compound & space group & case & method & volume [Å³ per atom] & measured \\
\hline
La2Zn5Al3 & P-4m2 & at 3 GPa & HISS+SOC & 19.4 & - \\
chalcopyrite CuGaS$_2$ & - & - & DFT (LDA) & 18.0 & volume = 18.72 Å³/atom (diffraction) \\
RbKCdO$_2$ & I4mm, no. 107 & +1.5% biaxial strain in the (001) plane & DFT (PBEsol) & 23.1 & - \\
NaTbO2 & I41/amd & - & MACE-MPA-0 (machine-learned potential) & 14.2 & - \\